{"compound": "hcp Lu", "system": "-0.75% [0001] uniaxial strain", "method": "GGA-PBE", "mean ε_trans [%]": 0.127}
{"compound": "Ag2NiSn", "space_group": "Fm-3m", "method": "PW91", "density of states N(E) averaged over approximately EF ± 0.2 eV [states/eV per atom]": 0.539, "mean carrier speed at the Fermi energy [10⁵ m/s]": 5.975}
{"compound": "Au3In2Sn", "space_group": "C2/m", "method": "GGA-PBEsol", "E_f [eV per atom]": -0.10}
{"compound": "GeCuPF", "space_group": "P4/mmm", "method": "GGA-PBE", "density of states N(E) averaged over approximately EF ± 0.2 eV [states/eV per atom]": 0.175, "mean carrier speed at the Fermi energy [10⁵ m/s]": 10.67, "shear modulus (VRH average) [GPa]": 43.11, "E_Hill [GPa]": 108.7, "elastic stiffness coefficient c11 [GPa]": 109.6, "elastic stiffness coefficient c12 [GPa]": 28.59}
{"compound": "hexagonal GeSb4Te7", "method": "MS2", "remark": "doubtful: the gap is so narrow that the bands may be crossed or inverted", "calculated band gap Eg [eV]": 0.13, "measured": "GeSb4Te7 (amorphous): optical gap = 0.5 eV (film, optical transmission)"}
{"compound": "SnSi4C5", "space_group": "P3m1", "system": "under biaxial strain of -3.6% in the (0001) plane, other dimensions fixed", "method": "PET-OMat-S (machine-learned potential)", "remark": "without LO-TO splitting", "highest Γ-point phonon frequency [1/cm]": 946}
{"compound": "CdHgZn2Se4", "space_group": "P3m1", "method": "GGA-PBEsol", "remark": "doubtful: the gap is so narrow that the bands may be inverted", "hole effective mass (harmonic mean over directions) [m₀]": 0.093}
{"compound": "Pb2ZrNbO6", "space_group": "P4/mmm", "system": "+2% [001] uniaxial strain", "method": "GGA-PBEsol", "length of lattice vector a [Å]": 4.067, "c [Å]": 8.328, "calculated density [g/cm^3]": 8.373, "average nearest-neighbor distance ⟨dNN⟩ [Å]": 2.199, "shortest O–neighbor distance in the first coordination shell [Å]": 2.022, "maximum distance from O to its first-shell neighbors [Å]": 2.142}
{"compound": "Li2CdGeS4", "space_group": "Pmn21", "method": "r²SCAN", "calculated density [g/cm^3]": 3.191, "average nearest-neighbor distance ⟨dNN⟩ [Å]": 2.303, "length of lattice vector a [Å]": 7.772, "lattice parameter b [Å]": 6.845, "c [Å]": 6.401, "Li-site bond length averaged over the 4 nearest neighbours [Å]": 2.422, "measured": "a = 7.737, b = 6.85, c = 6.369 Å (single crystal, 295 K, single-crystal X-ray diffraction, on the paper's own axes)"}
{"compound": "Fe3Mn4Pt", "space_group": "I4/mmm", "method": "r²SCAN", "remark": "doubtful: it includes the strain energy of another functional's geometry", "E_f [eV per atom]": 0.52}
{"compound": "CdZnS2", "space_group": "P3m1", "method": "GGA-PBEsol", "remark": "without LO-TO splitting", "highest Γ-point phonon frequency [1/cm]": 325}
{"compound": "CsNbO3", "space_group": "Amm2", "method": "r²SCAN", "E_f [eV per atom]": -2.65}